DFT results

formula & symmetry & case & lab value & functional & remark & result \\
\hline
Mg2Hg3SSe4 & #160 & - & - & HSE12s & - & computed minimum vertical band gap 0.853 eV \\
ZrTiO4 & P2/c & - & ZrTiO4 (alloy, Pbcn): band gap 3.65 eV (diffuse reflectance at room temperature) & DFT (PBEsol) & - & computed E_gap 3.03 eV \\
TiO & P-62m & - & - & DFT (PBEsol) & - & density of electronic states g(E) within roughly 0.2 eV on either side of the Fermi level 0.154 states/eV per atom; G_VRH 143.6 GPa; Young's modulus (Voigt–Reuss–Hill average) 358.8 GPa; c11 414.8 GPa; c12 145.4 GPa; c13 148.3 GPa \\
ditungsten boride & #140 & under +1.8% shear between [001] and [100] & - & SG4 & - & density of electronic states g(E) within roughly 0.2 eV on either side of the Fermi level 0.574 states/eV per atom \\
CaMg5Se6 & C2/m & +0.8% biaxial strain in the (100) plane & - & GLLB-SC & - & computed E_gap 4.31 eV \\
PbCd2SeTe2 & #156 & under 2 GPa & - & r2SCAN+SOC & - & hole eff. mass (directional harmonic avg.) 0.291 m_0 \\
Zr2Zn3Al3 & #47 & ε_biax = +1.5% in the (100) plane, all other strains zero & - & DFT (r2SCAN) & - & density of electronic states g(E) within roughly 0.2 eV on either side of the Fermi level 0.287 states/eV per atom; elastic strain energy 5.881 meV atom⁻¹; ⟨σ∥⟩ (tension positive) 3.769 GPa \\
TaWCr2C4 & #12 & in the TaWV2C4 lattice & - & hybrid DFT (HSE06) & - & computed E_gap 0.00 eV \\
TaPd3 & #59 & - & - & LDA (VWN) & - & density of electronic states g(E) within roughly 0.2 eV on either side of the Fermi level 0.541 states/eV per atom \\
C20H17ClN2O4 & #1 & under 4.5 GPa & - & HSE06+D3(BJ) & - & computed E_gap 3.86 eV \\
AuSbO2 & P63/mmc & - & - & MACE-MPA-0 (machine-learned potential) & - & softest optical mode frequency at q = 0 (negative if unstable) -139.0 cm-1 \\
FePdN2 & #122 & - & - & DFT (r2SCAN) & - & theoretical density 7.175 g/cc; mean NN distance 1.861 Å; cell length a 4.621 Å; lattice parameter c 8.249 Å; mean Fe-site bond distance (CN = 4) 1.778 Å \\
ZrPd7 & #225 & under 3 GPa & - & DFT (r2SCAN) & - & bulk modulus B 200 GPa \\
Ir2Ga2Sn & #164 & - & - & DFT (r2SCAN) & - & formation energy -0.27 eV per atom \\
β′-TaRu & - & - & - & MS-B86bl & - & density of electronic states g(E) within roughly 0.2 eV on either side of the Fermi level 0.958 states/eV per atom; avg. Fermi velocity vF 5.053 10⁵ m/s \\
stannite-type Cu2CdSiTe4 & - & +2.4% (110) biaxial strain & unstrained Cu2CdSiTe4 (tetragonal, I-42m): a = 6.11 Å, density 5.8811 g/cm³ (calculated from X-ray cell) & hybrid DFT (HSE06) & - & cell length a 6.184 Å; lattice parameter c 12.19 Å; theoretical density 5.548 g/cc; mean NN distance 2.608 Å; shortest center-to-vertex distance in the Cd coordination polyhedron 2.851 Å; longest center-to-vertex distance in the Cd coordination polyhedron 2.895 Å \\
Cr3FeCo4 & P2/m & - & - & DFT (r2SCAN) & - & density of electronic states g(E) within roughly 0.4 eV on either side of the Fermi level 0.973 states/eV per atom; energy per atom referenced to the Fmm2 atomic arrangement 5.374 meV atom⁻¹ \\
ordered GaAs0.2Sb0.8 & #82 & +1.5% (110) biaxial strain & - & DFT (r2SCAN) & - & elastic strain energy 4.038 meV atom⁻¹; ⟨σ∥⟩ (tension positive) 1.616 GPa \\
Sn2VSe5Te & #156 & - & - & DFT-LDA & - & density of electronic states g(E) within roughly 0.2 eV on either side of the Fermi level 0.526 states/eV per atom; electron spin polarization in an energy window around EF 57.35 %; largest on-site spin moment 1.325 μ_B \\
ordered Zr0.8Ti0.2Zn & #123 & - & - & DFT (r2SCAN) & - & reflectivity at 589 nm 56.53 %; refractive index n (λ = 589 nm) 3.659; k (589 nm) 3.459; refractive index n (λ = 193 nm) 1.934; k (193 nm) 1.786 \\
LaAgN & #129 & - & - & MACE-MPA-0 (machine-learned potential) & doubtful: it relaxed to a cell whose proportions differ from the given one's by over 8% & formation energy -0.65 eV per atom \\
SnZn6S7 & R3m & - & - & DFT (PBEsol) & - & volume per atom 20.6 Å3/atom \\
AgHf2N3 & #164 & - & - & DFT (PBEsol) & - & effective mass of electrons 0.61 m_0 \\
ordered FeSi0.5Ge0.5 & #4 & - & - & DFT (PBEsol) & - & volume per atom 11.4 Å3/atom \\